DFT results

Cd2AsPTe6 (Cm, #8), +1.5% uniaxial strain along [010] by rev-vdW-DF2 → V/N 33.0 Å^3/atom
P-AuBr, +1.2% biaxial strain in the (001) plane by r²SCAN+D3(BJ) → V/N 27.7 Å^3/atom [observed: unstrained AuBr (P42/ncm): volume 28.02 Å³/atom (diffraction)]